DFT results

According to r²SCAN+rVV10, NiLa$_2$Sb$_2$ (No. 194) has a particle elongation (Gibbs–Wulff construction) of 1.01, a Wulff shape flatness of 1, a percentage of total facet area from the dominant form in the equilibrium morphology of 45 %, an area-averaged γ of the equilibrium crystal shape (ECS) of 1.04 J m⁻², a formation energy of a 5 nm nanoparticle of -0.942 eV/atom and a Wadell sphericity of the Wulff polyhedron of 0.95.
At the DFT-r2SCAN level, Ni5Cu7 (P-3m1) shows a rigidity modulus of 74 GPa and a Young's modulus E of 196 GPa.
According to HSEsol, ZnLa$_2$O$_4$ (No. 62) has a net magnetization of 0.00 μ_B/atom.
In experiments on CoGe1.5Se1.5 (alloy, rhombohedral, R-3), the density is 6.643 g/cm³ (X-ray density). According to r²SCAN+rVV10, ternary skutterudite Co$_2$Ge$_3$Se$_3$ (ISPIN = 1) has a mass per unit volume of 6.74 g/cm³ and a cohesive energy (E$_{coh}$) of 4.12 eV/atom.
At the RPBE level, CuLuO$_2$(01$\bar{1}$2) (No. 166) (remark: on (01−12), next to Lu and O) shows a RPBE energy barrier for dissociative chemisorption of H$_2$(g) of 0.995 eV and a RPBE energy of the H$_2$ dissociation transition state relative to the gas-phase molecule and clean surface of 1.00 eV.
According to a fit to the RPA's screening (on r²SCAN's bands), Nb$_2$CaO$_6$ (No. 60) has a range-separation parameter μ of 1.41 Å⁻¹.
At the DFT-HSE06 level, AgBaNaH$_4$ (No. 156) shows a calculated bandgap of 3.28 eV.
According to a hybrid's calculation of manganese's light (HSE06 ΔSCF on r²SCAN+U's structure, scaled to measurement), Nb$_2$Mg$_4$O$_9$ (No. 165) has a Mn²⁺ emission energy of 1.821 eV.
Experiment gives SnAg3 (Pmmn) a volume of 18.49 Å³/atom (diffraction). According to DFT-r2SCAN, epsilon-SnAg$_3$ has an average volume per atom of 18.8 Å^3/atom.
At the an estimate of Ce³⁺'s light (r²SCAN+U ΔSCF and a learned potential's force constants) level, Sr2OI2 (Ibam) shows an estimated Ce³⁺ Stokes shift of 0.27 eV and a predicted full width at half maximum of each of the two Ce³⁺ emission sub-bands at 300 K of 210 meV.
At the DFT-HSE06 level, Sc2In4O9 (P-3c1) shows a calculated E$_g$^dir of 4.14 eV and a calculated band gap with SOC of 4.01 eV.
At the DFT-r2SCAN level, SnPd$_4$Sb (No. 62) shows a rigidity modulus of 40 GPa and a Young's modulus E of 109 GPa.
At the DFT (LDA) level, AlSbO$_3$(11$\bar{2}$3) (No. 160) shows a surface energy of 1.19 J m⁻².
According to r²SCAN+rVV10 with independent particles and HSE06's gap, MgCd3Se4 (P-43m) (gap: HSE06, wavelength: 589, thickness: 500) has a polarization-dependent absorption edge shift of 0.00 eV, an abs. coeff. (589 nm) of 2.00 per μm, a photovoltaic efficiency limit for an absorber thickness of 500 nm of 21.0 % and an ε$_∞$ (IPA) of 5.59.
According to DFT-r2SCAN, In$_3$BiTe$_2$ (No. 139) has a bulk modulus of 46 GPa.
According to RPBE, InTi$_3$O(130) (No. 63) has a RPBE-calculated hydrogen adsorption energy ΔE_H* of -0.81 eV.
At the r²SCAN+U level, Cu20NbO12(AsO4)7 (P1) shows a bulk modulus of 90 GPa.
At the a learned potential, on slabs that it relaxed and DFT didn't level, GeSi$_3$ (No. 115) (face: (0 0 1)) shows a Wulff-averaged surface energy from slabs optimized by a machine learning interatomic potential without DFT relaxation of 1.62 J m⁻², an area fraction of the dominant facet family in the Wulff shape (MLIP-relaxed slabs, no DFT relaxation) of 29 %, a flatness of the Wulff construction from slabs optimized with a machine-learned interatomic potential and not with DFT of 1.06, a Wulff shape elongation (MLIP-relaxed slabs, no DFT relaxation) of 1, a Wulff particle sphericity Ψ (surface slabs relaxed by a machine-learning force field, not DFT) of 0.97 and an area fraction of {001} facets in the Wulff shape (MLIP-relaxed slabs, no DFT relaxation) of 4 %.
According to DFT-r2SCAN, Hg$_2$MgSe$_3$ (No. 44) has a bulk modulus of 49 GPa.
According to vdW-DF3-opt2, SnTe$_2$ (No. 164) has a net magnetization of 0.00 μ_B/atom.
At the RPBE level, PbPd$_4$Sb$_3$(101) (No. 44) shows an OH adsorption energy (RPBE) of 0.38 eV, an OOH adsorption energy (RPBE) of 3.76 eV and an OH adsorption energy minus OOH adsorption energy using the RPBE functional of -3.378 eV.
According to the study of a defect (r²SCAN, against HSE06's band edges), Au on Fe's site in marcasite FeTe2 (Pnnm) has a defect formation energy (DFE) with E$_F$ at the center of the band gap, under defect-favoring growth conditions of 1.46 eV.
At the r²SCAN+U level, CaFeO$_5$As (No. 19) shows an average volume per atom of 12.6 Å^3/atom.
According to a hydrogen-like model (on r²SCAN's band mass), a tin monovacancy in Sn$_2$Ca$_6$O (No. 225) (remark: a hydrogen-like estimate) has a DD-RSH-CAM donor ionization energy of 0.00 eV and a distance of the deepest charge transition level from the closer band edge, calculated with DD-RSH-CAM of 0.01 eV.